Calculated properties

BaNbP$_{2}$O$_{8}$ in C2/m, No. 12 was studied in r2SCAN+rVV10 (remark: doubtful: a missing or small moment may come from starting with too little spin, or none), where its calculated band gap equals 0.00 eV.
Within HSEsol+SOC, CaYB$_{4}$ in P6/mmm, No. 191 (using the CaScB$_{4}$ cell parameters) is found to have a calculated band gap of 0.00 eV.
Within OFR2, V$_{4}$AlMo$_{3}$ in Fmmm, No. 69 is found to have a calculated band gap of 0.00 eV.
Cs$_{2}$Ag$_{2}$TiS$_{4}$ in C222, No. 21 was studied in hybrid DFT (HSE06), where its calculated band gap equals 2.51 eV. In the lab, Cs2Ag2TiS4 (P42/mcm) shows a band gap of 2.44 eV (optical absorption).